First-principles data

[r²SCAN] Ta15C13 in R-3m: G = 200 GPa, elastic modulus = 496 GPa
[r²SCAN] As3CuGeSi3 in Pmn2_1: G = 52 GPa, elastic modulus = 129 GPa
[r2SCAN+rVV10] Li5IrPd4In6 in F-43m: G = 32 GPa, elastic modulus = 87 GPa
[r²SCAN] AlTi2Zn5 in I4/mmm: G = 67 GPa, elastic modulus = 168 GPa
[r²SCAN] Mg2Ge in Pnma: G = 29 GPa, elastic modulus = 75 GPa; vs measured: Mg2Ge (Fm-3m): shear modulus 46.9 GPa (single crystal, isotropic average of measured single-crystal elastic constants)
[r2SCAN+U+rVV10] O12Sb2W3 in R32: G = 34 GPa, elastic modulus = 84 GPa
[r²SCAN] Ge3Li2Nd2 in Cmcm: G = 51 GPa, elastic modulus = 122 GPa
[r²SCAN] OsRu in P-6m2: G = 243 GPa, elastic modulus = 602 GPa
[r²SCAN] Si30BC28N in P3: G = 199 GPa, elastic modulus = 461 GPa
[r²SCAN] AsB7P6 in P3m1: G = 168 GPa, elastic modulus = 377 GPa
[r²SCAN] Co2Pd in I4/mmm: G = 89 GPa, elastic modulus = 230 GPa
[r²SCAN] LiGeB6 in Cmce: G = 140 GPa, elastic modulus = 326 GPa
[r²SCAN] Au9Ca2Mg3 in C222: G = 28 GPa, elastic modulus = 78 GPa
[r²SCAN] Al4CrGa2O24SiV4 in P1: G = 53 GPa, elastic modulus = 135 GPa
[r²SCAN] YBO3 in R-3c: G = 59 GPa, elastic modulus = 157 GPa
[r²SCAN] InOs3Sc4 in Cmmm: G = 68 GPa, elastic modulus = 176 GPa
[r²SCAN] Nd3PmPa4O16 in P-4m2: G = 73 GPa, elastic modulus = 197 GPa
[r²SCAN] CsSe6Zr3 in Cm: G = 13 GPa, elastic modulus = 33 GPa
[r²SCAN] KMo8O32Pb7 in I-4: G = 26 GPa, elastic modulus = 69 GPa
[r²SCAN] BLuO5Si in P2_1/c: G = 87 GPa, elastic modulus = 218 GPa
[GGA-PBEsol] AlMo6S8 in P1: G = 37 GPa, elastic modulus = 98 GPa
[r²SCAN] FeMnOs3 in Cmcm: G = 150 GPa, elastic modulus = 379 GPa
[r²SCAN] Cu2Se3Si in Imm2: G = 30 GPa, elastic modulus = 80 GPa
[r²SCAN] NiGa2 in Pmm2: G = 66 GPa, elastic modulus = 168 GPa